{"formula": "AlGaNP", "sg": "#156", "xc": "GGA-PBEsol", "unit-cell edge length a [Å]": 3.500, "c-axis length [Å]": 5.817}
{"formula": "ZnO", "sg": "#216", "case": "substitutional Al on the Zn site, 1 in 16", "xc": "GGA-PBEsol", "unit-cell edge length a [Å]": 4.548, "average distance from the dopant site to its 4 nearest neighbors [Å]": 1.800, "atomic volume change ΔΩ/Ω0 [%]": -0.144}
{"formula": "In3PAsSb", "sg": "#156", "xc": "GGA-PBEsol", "unit-cell edge length a [Å]": 4.358, "c-axis length [Å]": 21.39}
{"formula": "ordered Zr0.5Ti0.5N", "sg": "#166", "case": "substitutional vanadium on the Ti site, 14.3% V", "xc": "GGA-PBEsol", "unit-cell edge length a [Å]": 3.102, "c-axis length [Å]": 15.11, "average distance from the dopant site to its 6 nearest neighbors [Å]": 2.145, "atomic volume change ΔΩ/Ω0 [%]": -0.556}
{"formula": "TaLuO4", "sg": "#65", "xc": "GGA-PBEsol", "unit-cell edge length a [Å]": 6.846, "b-axis length [Å]": 7.021, "c-axis length [Å]": 3.184, "ρ_calc [g/cm³]": 9.112, "⟨dNN⟩ [Å]": 2.015, "average distance from Lu to its 6 nearest neighbors [Å]": 2.193, "experimental value": "TaLuO4 (phase not stated): density 9.75 g/cm³"}
{"formula": "AlInMgO4", "sg": "#74", "xc": "r²SCAN", "unit-cell edge length a [Å]": 5.918, "b-axis length [Å]": 6.127, "c-axis length [Å]": 8.595}
{"formula": "ordered In0.75Ga0.25Se", "sg": "#156", "case": "substitutional Sb on the Se site (site 1 of 4), 1 in 16", "xc": "PBE+D3(BJ)", "unit-cell edge length a [Å]": 3.988, "c-axis length [Å]": 16.41, "average distance from the dopant site to its 3 nearest neighbors [Å]": 2.800, "atomic volume change ΔΩ/Ω0 [%]": 0.664}
{"formula": "AgLi2Sb", "sg": "#63", "xc": "GGA-PBE", "unit-cell edge length a [Å]": 8.091, "b-axis length [Å]": 7.385, "c-axis length [Å]": 5.545, "ρ_calc [g/cm³]": 4.882, "⟨dNN⟩ [Å]": 2.786, "shortest nearest-neighbor distance [Å]": 2.736}
{"formula": "Ta2NbTi2C5", "sg": "#160", "case": "substitutional N on the C site (next to 3 Nb and 3 Ta), 20% N", "xc": "r²SCAN", "unit-cell edge length a [Å]": 3.120, "c-axis length [Å]": 38.15, "average distance from the dopant site to its 6 nearest neighbors [Å]": 2.247, "atomic volume change ΔΩ/Ω0 [%]": -0.798}
{"formula": "Fe2CdO4", "sg": "#141", "xc": "GGA-PBEsol", "unit-cell edge length a [Å]": 6.024, "c-axis length [Å]": 8.932}
{"formula": "anti-CdI2-type Ag2F", "xc": "r²SCAN", "unit-cell edge length a [Å]": 2.996, "c-axis length [Å]": 5.723, "ρ_calc [g/cm³]": 8.763, "⟨dNN⟩ [Å]": 2.465, "average distance from F to its 6 nearest neighbors [Å]": 2.465, "experimental value": "a = 2.989 Å (anti-CdI2 type), density 8.6 g/cm³ (hexagonal)"}
{"formula": "MoZrLi2O6", "sg": "#146", "case": "substitutional W on the Mo site, 1 in 4", "xc": "GGA-PBEsol", "unit-cell edge length a [Å]": 5.239, "c-axis length [Å]": 14.03, "average distance from the dopant site to its 6 nearest neighbors [Å]": 1.931, "atomic volume change ΔΩ/Ω0 [%]": 0.066}
{"formula": "PdTe2", "sg": "P-3m1", "xc": "GGA-PBEsol", "unit-cell edge length a [Å]": 4.039, "c-axis length [Å]": 5.074, "ρ_calc [g/cm³]": 8.377, "⟨dNN⟩ [Å]": 2.697, "shortest nearest-neighbor distance [Å]": 2.697, "experimental value": "a = 4.03, c = 5.12 Å (CdI2 type (C6)), density 8.33 g/cm³ (Cd(OH)2 (C6) type, single crystal, pycnometry)"}
{"formula": "BiLa4Sb3", "sg": "#221", "case": "substitutional Sn on the Bi site, 1 in 4", "xc": "GGA-PBE", "unit-cell edge length a [Å]": 6.565, "average distance from the dopant site to its 6 nearest neighbors [Å]": 3.277, "atomic volume change ΔΩ/Ω0 [%]": -0.312}
{"formula": "Pd3Rb2Se4", "sg": "#70", "xc": "r²SCAN", "unit-cell edge length a [Å]": 6.403, "b-axis length [Å]": 11.17, "c-axis length [Å]": 27.59, "ρ_calc [g/cm³]": 5.425, "⟨dNN⟩ [Å]": 2.737, "shortest nearest-neighbor distance [Å]": 2.467, "experimental value": "a = 11.076 Å (Guinier X-ray powder diffraction, on the paper's own axes)"}
{"formula": "Ni4MgS8", "sg": "#166", "xc": "GGA-PBE", "unit-cell edge length a [Å]": 6.745, "c-axis length [Å]": 17.99}
{"formula": "CuAu", "sg": "#59", "xc": "GGA-PBEsol", "remark": "doubtful", "unit-cell edge length a [Å]": 2.822, "c-axis length [Å]": 5.784}
{"formula": "NbBiCa2O6", "sg": "#38", "case": "substitutional Pb on the Ca site, 1 in 8", "xc": "r²SCAN", "unit-cell edge length a [Å]": 7.490, "b-axis length [Å]": 5.992, "c-axis length [Å]": 9.305, "average distance from the dopant site to its 5 nearest neighbors [Å]": 2.584, "atomic volume change ΔΩ/Ω0 [%]": -0.646}
{"formula": "ZnTe", "xc": "GGA-PBEsol", "unit-cell edge length a [Å]": 6.066, "experimental value": "a = 6.102 Å (zincblende)"}
{"formula": "Se5S", "sg": "#5", "case": "substitutional P on the Se site (site 1 of 3), 1 in 30", "xc": "PBE+D3(BJ)", "unit-cell edge length a [Å]": 12.05, "b-axis length [Å]": 4.120, "c-axis length [Å]": 6.919, "average distance from the dopant site to its 2 nearest neighbors [Å]": 2.246, "atomic volume change ΔΩ/Ω0 [%]": -2.039}
{"formula": "SnCdAs2", "sg": "#166", "case": "substitutional Ga on the Sn site, 1 in 7", "xc": "GGA-PBEsol", "unit-cell edge length a [Å]": 3.953, "c-axis length [Å]": 19.53, "average distance from the dopant site to its 6 nearest neighbors [Å]": 2.666, "atomic volume change ΔΩ/Ω0 [%]": -1.401}
{"formula": "ordered In0.5Ga1.5O3", "sg": "#8", "xc": "GGA-PBE", "unit-cell edge length a [Å]": 12.55, "b-axis length [Å]": 3.164, "c-axis length [Å]": 6.147}
{"formula": "CuAl2-type Ta2Ni", "sg": "I4/mcm", "xc": "GGA-PBEsol", "unit-cell edge length a [Å]": 6.162, "c-axis length [Å]": 4.809, "experimental value": "a = 6.216, c = 4.872 Å (diffraction)"}
{"formula": "Zn2MgO3", "sg": "#36", "case": "substitutional N on the O site (next to 2 Mg and 2 Zn), 5.56% N", "xc": "GGA-PBEsol", "unit-cell edge length a [Å]": 9.787, "b-axis length [Å]": 5.644, "c-axis length [Å]": 5.171, "average distance from the dopant site to its 4 nearest neighbors [Å]": 1.989, "atomic volume change ΔΩ/Ω0 [%]": 0.373}